Ac2AlInTe4 in Pm, #6 was studied in PET-OMat-S (machine-learned potential), where its cell volume per atom equals 33.1 Å³/atom.
Within r2SCAN meta-GGA, Ga2Al2As3Sb in C2, #5 (-2% equibiaxial strain in (001)) is found to have a cell volume per atom of 23.7 Å³/atom.
CsBe4As3 in P4/mmm, #123 was studied in GGA-PBEsol, where its cell volume per atom equals 18.3 Å³/atom.
Within MS2, MgPt6Si in P4/mmm, #123 is found to have a cell volume per atom of 14.5 Å³/atom.
Within GFN1-xTB (tight binding), InGa4AlP6 in P3m1, #156 is found to have a cell volume per atom of 22.7 Å³/atom.
Mg3AlGaO6 in R3m, #160 was studied in r2SCAN meta-GGA, where its cell volume per atom equals 10.8 Å³/atom.
Within GGA-PBEsol, ZrCu2Hg in Fm-3m, #225 is found to have a cell volume per atom of 15.7 Å³/atom.
Within HSE06 hybrid DFT, Zr2MoC in P-6m2, #187 is found to have a cell volume per atom of 16.6 Å³/atom.
HfVGe in P4/nmm, #129 was studied in GGA-PBEsol, where its cell volume per atom equals 16.1 Å³/atom.
Within HSE06 hybrid DFT, O3-LiMoO2 is found to have a cell volume per atom of 8.8 Å³/atom.
Within DFT-LDA, FeGa2Si in P63/mmc, #194 (-3.6% equibiaxial strain in (0001)) is found to have a cell volume per atom of 12.5 Å³/atom.
Within HSE06+D3(BJ), 2H-vanadium disulfide in P63/mmc, #194 is found to have a cell volume per atom of 16.3 Å³/atom.
Within r2SCAN meta-GGA, Ba2ErPO6 in Fm-3m, #225 is found to have a cell volume per atom of 12.8 Å³/atom.
When AlAg (R-3m) is measured, the volume is 17.18 Å³/atom (diffraction). Within HSE06 hybrid DFT, AlAg in Pmmn, #59 is found to have a cell volume per atom of 16.7 Å³/atom.
Zr3SSe3Te2 in P3m1, #156 was studied in rVV10, where its cell volume per atom equals 27.3 Å³/atom.
AgCuIn2Se3S in P1, #1 was studied in GGA-PBEsol, where its cell volume per atom equals 24.7 Å³/atom.